{"formula": "ordered AgAsS1.5Te0.5Se", "sg": "Cm, No. 8", "xc": "GGA-PBE", "volume [Å³ per atom]": 25.5}
{"formula": "InScGa2O6", "sg": "R3, No. 146", "xc": "GGA-PBEsol", "volume [Å³ per atom]": 10.9}
{"formula": "θ-tantalum mononitride", "xc": "GGA-PBEsol", "lattice constant a [Å]": 2.923, "lattice constant c [Å]": 2.871, "experiment": "a = 2.938, c = 2.883 Å (diffraction)"}
{"formula": "SnMgO2", "sg": "P21/m, No. 11", "xc": "HSE06@PBE", "theoretical widest gap near the Fermi level [eV]": 2.982, "theoretical gap between filled and empty levels [eV]": 2.982}
{"formula": "ferroselite (iron diselenide)", "case": "(100) surface plane, 21.2 Å film", "xc": "SCAN", "work function [eV]": 4.58}
{"formula": "titanium mononitride", "case": "C-on-N substitution, 1 in 16", "xc": "GGA-PBEsol", "remark": "doubtful", "substitution energy [eV]": 1.72}
{"formula": "orthorhombic lanthanum lutetium oxide", "case": "(001) surface plane, 11.6 Å film", "xc": "GGA-PBEsol", "ionization potential [eV]": 4.93}
{"formula": "IrCuO3", "sg": "R-3c, No. 167", "xc": "WC", "remark": "doubtful: it includes the strain energy of another functional's geometry", "formation energy [eV per atom]": -0.61}
{"formula": "bismuth(III) telluride", "sg": "R-3m, No. 166", "case": "2D sheet, 3 layers", "xc": "HSE06@PBE", "theoretical smallest direct gap [eV]": 0.718, "experiment": "bulk Bi2Te3 (R-3m): smallest direct gap 0.18 eV"}
{"formula": "Co3LiNa2O6", "sg": "C2/m, No. 12", "case": "(100) surface plane, 18.9 Å film", "xc": "GGA-PBE", "ionization potential [eV]": 3.13}
{"formula": "In2CS", "sg": "R3m, No. 160", "case": "(11-20) surface plane, 7.7 Å film", "xc": "WC", "electron affinity [eV]": 4.38}
{"formula": "w-BN", "sg": "P63mc", "case": "(10-10) surface, 4.4 Å film", "xc": "r2SCAN meta-GGA", "electron affinity [eV]": 0.85, "experiment": "BN (cubic, F-43m): electron affinity -0.3 eV"}
{"formula": "aluminium nitride", "case": "(10-10) surface plane, 21.4 Å film", "xc": "PBE+D3", "electron affinity [eV]": 2.63, "experiment": "AlN (P63mc): electron affinity 1.9 eV"}
{"formula": "TaNb2N3", "sg": "R32", "xc": "HSE06 hybrid DFT", "remark": "doubtful: the step to a band edge, which was taken from another method's bands, may not hold here", "theoretical band gap [eV]": 0.00}
{"formula": "SnTi2MnO6", "sg": "R3, No. 146", "case": "neutral Ti vacancy (3-fold site), 40-atom cell, from the pure elements", "xc": "GGA-PBEsol", "remark": "doubtful", "formation energy [eV]": 5.15}
{"formula": "HfGeSi2N4O2", "sg": "P1", "xc": "LAK", "theoretical band gap [eV]": 4.36}
{"formula": "MnTe2", "sg": "Pa-3", "xc": "GGA-PBEsol", "remark": "not the ground state", "density of states within about 0.4 eV of the Fermi level [states/eV per atom]": 0.882, "spin polarisation near the Fermi level [%]": -75.20, "largest spin moment on one atom [μB]": 1.206, "experiment": "ordered moment 4.28 μB (for Mn, at 4 K)"}
{"formula": "Ta2C", "case": "(10-10) film, about 8 Å thick, with V for the outermost Ta", "xc": "GGA-PBEsol", "remark": "doubtful", "largest spin moment on one atom [μB]": 1.079}
{"formula": "Nb5Ge3", "sg": "Fmmm, No. 69", "case": "neutral Ge vacancy (10-fold site), 32-atom cell, Nb-rich", "xc": "DFT-LDA", "formation energy [eV]": 3.19}
{"formula": "brucite-type H2CdO2", "case": "Ag-on-Cd substitution, under +1% of biaxial strain in the (0001) plane (on the ordered crystal's own axes), 1 in 6", "xc": "GGA-PBE", "net spin moment of the cell [μB]": 1, "largest spin moment on one atom [μB]": 0.451}
{"formula": "cubic boron monoarsenide", "case": "(110) surface plane, 6.7 Å film", "xc": "PBE+D3(BJ)", "electron affinity [eV]": 4.72}
{"formula": "BAlSbAs", "sg": "P1, No. 1", "case": "neutral As antisite on the Sb site (next to 2 Al and 2 B), 48-atom cell", "xc": "PBE0", "theoretical widest gap near the Fermi level [eV]": 1.338, "theoretical gap between filled and empty levels [eV]": 1.338}
{"formula": "ordered W0.5Mo0.5S0.5Se1.5", "sg": "P3m1, No. 156", "case": "As-on-Se substitution (site 3 of 3), under -2% of biaxial strain in the (0001) plane, 1 in 12", "xc": "vdW-DF-C09", "substitution energy [eV]": 1.59}
{"formula": "In3Mg", "sg": "I4/mmm, No. 139", "case": "(100) surface plane, 6.9 Å film", "xc": "PBE+D3(BJ)", "density of states within about 0.2 eV of the Fermi level [states/eV per atom]": 0.564}
{"formula": "ordered MoSe1.5Te0.5", "sg": "Pmc21, No. 26", "case": "2D sheet, 1 layer", "xc": "HSE06@PBE", "remark": "doubtful", "electron affinity [eV]": 3.18}
{"formula": "chromium tetraboride", "sg": "Immm, No. 71", "case": "(110) surface plane, 7.2 Å film", "xc": "r²SCAN+rVV10", "remark": "doubtful", "work function [eV]": 5.34}
{"formula": "Al4CuPt", "sg": "P4/mmm, No. 123", "case": "neutral Pt antisite on the Cu site, 24-atom cell, from the pure elements", "xc": "r²SCAN+rVV10", "remark": "doubtful: it includes the strain energy of another functional's geometry", "formation energy [eV]": -2.30}
{"formula": "AlInScN3", "sg": "P3m1, No. 156", "case": "neutral In antisite on the Al site, 24-atom cell, from the pure elements", "xc": "MACE-MPA-0 (machine-learned potential)", "formation energy [eV]": 3.15}
{"formula": "MnCoKAs2", "sg": "I-4m2, No. 119", "case": "(100) surface plane, 7.6 Å film", "xc": "GGA-PBEsol", "surface energy [J/m²]": 1.00}
{"formula": "CsCNS", "sg": "Pnma, No. 62", "case": "(100) surface plane, 15.9 Å film", "xc": "GGA-PBEsol", "ionization potential [eV]": 5.55}
{"formula": "Ni2GaAl", "sg": "Fm-3m", "case": "(110) surface, 6.1 Å film", "xc": "r2SCAN meta-GGA", "work function [eV]": 4.82}
{"formula": "Ni2Co3", "sg": "C2/m, No. 12", "case": "(001) surface plane, 11.6 Å film", "xc": "GGA-PBEsol", "mean distance to the nearest neighbour [Å]": 2.398, "distance between the film's outermost nuclei [Å]": 10.68, "shortest distance between two atoms [Å]": 2.355}